DFT results

the rhombohedral Ni₃Se₂(101̄0) surface (8.6 Å thick film) was studied in HSEsol, where its calculated energy gap equals 0.00 eV.
Li2WO4-IV (C2/c) was studied in HSE06, where its shortest interatomic distance d_min equals 1.779 angstrom.
A neutral O interstitial in Zr3TiMoC5 (Cm) (30-atom cell) was studied in r2SCAN (remark: doubtful: the cells may differ in a second way, such as a distortion that only some of them made, so their differences needn't come from the stated change), where its density of states N(E) averaged over approximately E_F ± 0.4 eV equals 0.174 states/eV per atom.
BaSr₂SnN (P2/m, No. 10) was studied in HISS, where its density of states N(E) averaged over approximately E_F ± 0.4 eV equals 0.777 states/eV per atom.
A sheet of In5GaSe3S3 (Cm) (2 layers) was studied in HSE06+D3, where its calculated energy gap equals 2.07 eV.
Si substituting for Ge in Be2SnGeAs4 (I-4) (1 in 4) was studied in PBEsol, where its substitution energy E_sub equals -0.15 eV.
Neutral Cu on the Pd site (Cu_{Pd}) in La₅PdCu₂ (Fmmm, No. 69) (32-atom host supercell, chemical potentials taken from the elemental phases) was studied in PBEsol, where its ΔE_f equals 1.37 eV.
An Au-on-Pt substitution (Au_{Pt}) (site 2 of 2) in RhPt₄Pd₇ (P3̄m1, No. 164) (8.33% Au doping) was studied in HSE06, where its density of states N(E) averaged over approximately E_F ± 0.4 eV equals 1.169 states/eV per atom.
An As-on-Se substitution (As_{Se}) in chalcopyrite CuGaSe₂ (site fraction 1/16) was studied in vdW-DF-cx, where its calculated largest spacing between adjacent energy levels near the Fermi level equals 0.353 eV and its calculated HOMO-LUMO energy gap ΔE_HL equals 0.000 eV. Experiment gives undoped CuGaSe2 (I-42d) a band gap of 1.7 eV (experimental value quoted from Samanta).
BaSr₃Pd₂Au (R3m, No. 160) was studied in r2SCAN, where its formation energy per atom equals -0.55 eV per atom.
Ca₃ZnIn₄N₄ (I4mm, No. 107) was studied in r2SCAN (remark: doubtful), where its density of states N(E) averaged over approximately E_F ± 0.4 eV equals 0.101 states/eV per atom.
Within PBEsol, a neutral C vacancy defect (Vac_{C}) (next to 6 Hf) in Hf₅TaC₂ (P3m1, No. 156) (32-atom host supercell, chemical potentials taken from the elemental phases) is found to have a ΔE_f of 2.35 eV.